Calculated properties

Formula & Space group & Case & measured & Theory & Calculated smallest direct gap [eV] \\
\hline
LaTaO4 & P-4m2 & - & - & GW (G0W0 from PBE) & 4.007 \\
WMoSe4 & Pmmn & +1% uniaxial strain along [010] & unstrained WMoSe4 (alloy, P63/mmc): smallest direct gap 1.56 eV (optical absorption at room temperature) & r2SCAN+D3(BJ)-ATM & 1.384 \\
ScInO3 & P6_3/mmc & at 3 GPa & - & WC & 2.431 \\
B3 TiC & - & - & - & HSEsol & 1.048 \\